Computed values

HSE06@PBE predicts that elpasolite-type Cs2AgInF6 has a calculated lowest direct bandgap of 3.973 eV. PBEsol predicts that Ge3Si11 in Imm2 (-1.5% uniaxial strain along [100]) has a calculated lowest direct bandgap of 0.281 eV. PBEsol predicts that ScIn3O6 in P-3m1 has a m_e* of 0.22 m_0. PBEsol gives K3SbBi2O9 in P4/mmm a formation energy from the elements of -1.30 eV/atom. PBE gives Pt2PdNiSi4 in Pm (at p = 5 GPa) a longest Pt bond length in the first coordination shell of 2.874 Å and a volumetric strain of -2.770 %. PET-OMat-S (machine-learned potential) predicts that Mn5FeGe2 in Amm2 (+3% shear strain between [100] and [010]) has an energy relative to the unstrained structure of 0.987 meV/atom and a tangential stress of 0.900 GPa. AM05 predicts that δ-NbN has an average volume per atom of 10.7 Å³/atom. Experimentally, NbN (Fm-3m) has a volume of 10.47 Å³/atom (diffraction). PBEsol predicts that C in Fd-3m has a bulk modulus K of 435 GPa. Experiment gives it a bulk modulus of 443 GPa (diamond, polycrystal, CVD diamond). HSE06@PBE gives ordered Cd0.25Zn0.75S in P3m1 a calculated lowest direct bandgap of 2.543 eV. Measurements on Cd0.25Zn0.75S (alloy, P63mc) find a band gap of 3.2 eV (film, optical absorption). vdW-DF2 predicts that GeSi2O6 in C2 (-4.5% equibiaxial strain in (001), other strain components zero) has a m_e* of 0.55 m_0. PBE gives Ca2SbTaO6 in I4/m a lattice parameter a of 5.780 Å, a cell parameter along the c axis of 8.361 Å, a crystallographic density D_x of 5.692 g cm⁻³ and an average nearest-neighbor distance ⟨d_NN⟩ of 2.117 Å. PBEsol predicts that ScB4N5 in R3m (cell parameters taken from AlB4N5) has an average nearest-neighbor distance ⟨d_NN⟩ of 1.548 Å and an average nearest-neighbor distance at the 4-coordinate Sc site of 1.919 Å.